At the PBE0 level, rhombohedral CsAg₂CeCl₆ [No. 146] shows a magnetic moment of 0.10 μB per atom. At the PET-MAD-S 1.6 (machine-learned potential) level, rhombohedral CdBe₄S₄Se [No. 160] shows a formation energy of -1.01 eV per atom. According to HISS+SOC, orthorhombic Al₂In₂P₃Sb [No. 25] has a theoretical band gap of 1.72 eV. According to AM05, rhombohedral ordered Hg₀.₂Zn₀.₈Te [No. 160] (remark: doubtful: it includes the strain energy of another functional's geometry) has a formation energy of -0.35 eV per atom. At the DFT (r2SCAN) level, rhombohedral Mo₂CGe [No. 160] shows a resistivity from phonons at 300 K (in the basal plane) of 60.20 μΩ cm, a resistivity from phonons at 300 K (along c) of 83.89 μΩ cm, an electron-phonon coupling constant λ of 1.596 and an electrons' mean free path at 300 K of 1.633 nm. At the DFT (PBEsol) level, CsIrTe2 [R-3m] (+2.25% uniaxial strain along [0001]) shows a theoretical band gap of 0.80 eV. According to HSE06+D3, rhombohedral SiCl₃ [No. 148] has a volume of 31.4 Å³ per atom. At the HSE06+BSE level, tetragonal MgTa₂O₆ [No. 136] (ε_biax = +3% in the (001) plane) shows a refractive index at 589 nm with excitons of 2.321. In the lab, unstrained MgTa2O6 (P42/mnm) shows a refractive index of 2.18 (along c, direct focusing in a polarizing microscope).